DFT results

When c-zirconium(IV) nitride is calculated with r2SCAN meta-GGA, the formation energy is -1.7 eV/atom.
When MgFe2O4 (Imma) is calculated with r²SCANh, the volume is 10 Å³/atom. When MgFe2O4 (P4122) is measured, the volume is 9.98 Å³/atom (diffraction).
We ran DFT-LDA on Cs2W3O9(TeO3) (P63) and found that its elastic constant C33 is 64.6 GPa, its elastic constant C44 is 20.4 GPa and its elastic constant C66 is 57.4 GPa.
When trigonal lithium hexafluorozirconate is calculated with HSE06+D3 (remark: the highest polar mode's), the TO phonon at Γ is 502 cm⁻¹.
When C15 LaRu₂ (Fd3̄m) is calculated with BLYP, the volume is 20 Å³/atom. As measured, it has a volume of 19.10 Å³/atom (diffraction).
When Rh2O3 (R-3c) is calculated with rVV10, the formation energy is -0.9 eV/atom. Experiment gives Rh2O3 (phase not stated) a formation enthalpy of -383 kJ/mol, or -0.7939 eV/atom (298 K).
We ran mTASK on orthorhombic cesium lead bromide (Pnma) (cell and ions relaxed in r2SCAN+rVV10) and found that its calculated least direct gap is 3.64 eV.
We ran r²SCANh on layered LiCoO2 (R-3m) (remark: the highest polar mode's) and found that its TO phonon at Γ is 622 cm⁻¹.
When rhombohedral bismuth ferrite (R3c) is calculated with r²SCAN, Reuss's bound, as under hydrostatic pressure, the bulk modulus is 106 GPa. Experimentally, it has a bulk modulus of 100 GPa (powder, synchrotron XRD in a diamond anvil cell at room temperature).
When GdNi (Cmcm) is calculated with vdW-DF3-opt2, the spin moment of Gd is 6.97 μB and the spin moment of Ni is 0.03 μB. Measurements on it find an ordered moment of 0.12 μB (for Ni, roughly, spin and orbital parts together, opposite to the Gd moments, at 25 K, by x-ray magnetic circular dichroism, on a polycrystal).
When hexagonal lanthanum oxysulfide is calculated with PBE0, the formation energy is -3.4 eV/atom. When La2O2S (P-3m1) is measured, the formation enthalpy is -1724 kJ/mol (powder, average of compiled experimental values).
When cadmium orthosilicate (Cd₂SiO₄) (Fddd) is calculated with DFT-LDA, the isotropic shear modulus is 44.9 GPa, the isotropic Young's modulus is 122 GPa, the isotropic Poisson's ratio is 0.355, the elastic constant C11 is 207 GPa, the elastic constant C12 is 80.7 GPa and the elastic constant C13 is 149 GPa.
When bcc molybdenum is calculated with rVV10, the magnetic moment is 0.0 μB/atom.
When sapphire (alumina) is calculated with B3LYP, the calculated least direct gap is 8.41 eV. Measurements on it find a band gap of 8.8 eV.
We ran HSE06 hybrid DFT on M'-yttrium tantalate (P2/c) and found that its formation energy is -3.4 eV/atom. As measured, YTaO4 (P2/c) has a formation enthalpy of -2067 kJ/mol (M' monoclinic, powder, 298 K, oxide melt solution calorimetry with literature oxide enthalpies).
We ran DFT (PBE) on chalcopyrite lithium gallium telluride (I4̄2d) and found that its lattice constant a is 6.413 Å and its lattice constant c is 11.975 Å. Experiment gives it a = 6.338, c = 11.701 Å (chalcopyrite, 300 K, powder XRD).
We ran HSE06, corrected for spin-orbit coupling on α-sodium antimony disulfide and found that its calculated least direct gap is 1.60 eV. Experiment gives NaSbS2 (alloy, Fm-3m) a smallest direct gap of 2.0 eV (film, optical absorption).
We ran DFT (PBEsol) on Heusler Mn₂VGa and found that its magnetic moment is 0.5 μB/atom. In the lab, Mn2VGa (Fm-3m) shows a saturation moment per atom of 0.45 μB (polycrystal, 5 K, SQUID VSM magnetisation).
We ran r²SCAN+rVV10 on iseite (Mn₂Mo₃O₈) and found that its magnetic moment is 0.0 μB/atom.
When barium titanium germanate (Ba₂TiGe₂O₈) (Cmm2) is calculated with r²SCAN0 (remark: of the electrons alone, at long wavelengths), the refractive index is 1.74 and the birefringence is 0.0130.
When Y3Ga5O12 (Ia-3d) is calculated with DFT (PBE), the lattice constant a is 12.421 Å. Measurements on it find a = 12.273 Å.
When chromium tetraphosphide (CrP₄) (C2/c) is calculated with PBE+U, the calculated least direct gap is 0.96 eV.
When potassium trimolybdate (K₂Mo₃O₁₀) (C2/c) is calculated with HSE06+D3 (remark: of the electrons alone, at long wavelengths), the refractive index is 1.75 and the birefringence is 0.0772.
We ran BEEF-vdW on TlInP₂Se₆ (P1̄) and found that its volume is 30 Å³/atom. In the lab, it shows a volume of 26.06 Å³/atom (175 K, diffraction).